Calculated properties

1. SnPS3 (R-3): rev-vdW-DF2 energy of formation -0.43 eV per atom
2. Ag2 Si1 Sr1 Te4 (I222, orthorhombic): DFT-LDA energy of formation -0.42 eV per atom
3. Al1 Cl6 Rb2 Tl1 (P4/mmm, tetragonal): rev-vdW-DF2 energy of formation -1.60 eV per atom
4. Ag2 O2 Sr1 (P3̄m1, trigonal): BLYP density of states within about 0.2 eV of the Fermi level 0.496 states/eV per atom, shear modulus (Hill average) 27.48 GPa, Young's modulus (Hill average) 73.31 GPa, elastic constant C11 115.8 GPa, elastic constant C12 47.88 GPa, elastic constant C13 61.80 GPa
5. Ge2 I6 Mg1 (C2/m, monoclinic): r2SCAN+rVV10 volume 35.4 Å³ per atom
6. ordered Ta₀.₅Nb₀.₅WCo₄ (P3m1, trigonal): PET-OMat-S (machine-learned potential) volume 12.3 Å³ per atom
7. Cr1 N4 Sc3 (P2/c, monoclinic): r2SCAN meta-GGA (remark: not the ground state) energy of formation -1.86 eV per atom
8. In1 Pt2 (P6₃/mmc, hexagonal), (0001) biaxial strain, ε∥ = +2%, ε⊥ = 0: HSE06 hybrid DFT density of states within about 0.2 eV of the Fermi level 0.241 states/eV per atom, energy relative to the unstrained cell 19.15 meV/atom, mean in-plane stress, positive in tension 8.577 GPa
9. Mo1 Nb2 O8 (Cmm2, orthorhombic), 5 GPa: DFT (PBEsol) hole mass (harmonic mean over directions) 2.259 m_e
10. antifluorite Mg₂Ge (Fm3̄m, cubic), uniaxial strain ∥ [001]: +2%: DFT (PBEsol) onset of strong absorption (10 per μm) 1.636 eV, reflectance at 589 nm 52.70 %, refractive index at 589 nm 5.898, extinction coefficient at 589 nm 1.516, refractive index at 193 nm 0.408, extinction coefficient at 193 nm 2.087 [measured: unstrained Mg2Ge (Fm-3m): refractive index 3.73]
11. C₃H₉In (P4₂/n, tetragonal), 3 GPa: HSE06+D3(BJ) (remark: doubtful) hole mass (harmonic mean over directions) 1.333 m_e
12. Se2 Sr1 Te1 (P4mm, tetragonal): RPA@r2SCAN (remark: doubtful: it includes the strain energy of another functional's geometry) energy of formation -1.05 eV per atom
13. Y3Zn2In3 (P-62m): HSE06 hybrid DFT (remark: doubtful: it relaxed to a cell whose proportions differ from the given one's by over 8%; without LO-TO splitting) top optical phonon 175 cm⁻¹
14. In1 Pd3 Zn2 (P4/mmm, tetragonal), uniaxial strain ∥ [100]: -1.2%: r2SCAN meta-GGA computed band gap 0.00 eV
15. Cs₂AgBiCl₆ double perovskite (Fm3̄m, cubic), (001) in-plane biaxial strain of -2.25%: HSE06 hybrid DFT density 4.180 g/cm³, mean distance to the nearest neighbour 2.884 Å, shortest distance from Ag to its first shell of neighbours 2.643 Å, longest distance from Ag to its first shell of neighbours 2.866 Å, strain normal to the (001) plane 2.362 %
16. B1 Mn6 Zr2 (Fm3̄m, cubic), ferromagnetic alignment: DFT (PBEsol) lattice constant a 7.713 Å, density 7.569 g/cm³, mean distance to the nearest neighbour 2.184 Å
17. As1 Ga3 In3 Sb5 (Pm, monoclinic): r2SCAN+D3(BJ) energy of formation -0.14 eV per atom
18. Pd1 Ta6 V2 (Immm, orthorhombic): HSE12s volume 16.6 Å³ per atom
19. Ni2AuSn (Amm2): SCAN (remark: doubtful: it includes the strain energy of another functional's geometry) energy of formation 0.01 eV per atom
20. C₁₄H₂₄N₂NiO₁₅P₄ (C2/c, monoclinic): HSE06 hybrid DFT largest spin moment on one atom 1.741 μB
21. wurtzite-derived Mg₂PN₃, uniaxial strain ∥ [010]: -2.4%: PET-OMAD-S (machine-learned potential) volume 10.8 Å³ per atom [measured: unstrained Mg2PN3 (Cmc21): volume 10.87 Å³/atom (diffraction)]
22. Hf1 K2 Li2 S4 (C2/m, monoclinic): DFT (PBEsol) volume 20.8 Å³ per atom
23. ordered HgSnS₁.₅Te₀.₅ (P4mm, tetragonal): PET-OMat-S (machine-learned potential) volume 26.0 Å³ per atom
24. Mo1 S4 Se2 Ta2 (P6̄m2, hexagonal), (0001) biaxial strain, ε∥ = +3%, ε⊥ = 0: PBEsol+DMFT largest lasting moment of a d shell in the paramagnet 0.070 μB, largest instantaneous moment of a d shell 1.777 μB, mass enhancement of the quasiparticles 1.012
25. Ba3 Mg1 S9 Ta2 (P3̄m1, trigonal): HSE06 hybrid DFT computed smallest direct gap 1.406 eV, hole mass (harmonic mean over directions) 0.550 m_e
26. Cu3 O2 (R3̄m, rhombohedral): r2SCAN-L volume 12.8 Å³ per atom
27. 2H-WSe2 (P63/mmc), +1.12% shear strain between [11-20] and [1-100]: rev-vdW-DF2 hole mass (harmonic mean over directions) 0.897 m_e, energy relative to the unstrained cell 0.618 meV/atom, shear stress 0.859 GPa [measured: WSe2 (monolayer, P63/mmc): hole mass 0.45 m_e (monolayer, temperature dependence of Shubnikov-de Haas oscillation amplitude)]
28. Au6 Ga1 (R3̄, rhombohedral): OFR2 density of states within about 0.2 eV of the Fermi level 0.292 states/eV per atom
29. Si2BGe (C2/m): r2SCAN meta-GGA (remark: doubtful: a label or description may not fit the structure that was computed) density of states within about 0.2 eV of the Fermi level 0.406 states/eV per atom
30. C₂₈H₂₄N₂O₄S₄ (P1̄, triclinic): r2SCAN+D4 mean electron mass 2.21 electron masses
31. Al1 Fe1 Si2 (Cmcm, orthorhombic), uniaxial strain ∥ [001]: +4.5%: PBEsol+DMFT largest lasting moment of a d shell in the paramagnet 0.137 μB, largest instantaneous moment of a d shell 1.584 μB, mass enhancement of the quasiparticles 1.177
32. Mn1 Mo1 P2 (P6₃/mmc, hexagonal): DFT (PBEsol) transverse speed of sound in a polycrystal 4.415 km/s, elastic Debye temperature 618.4 K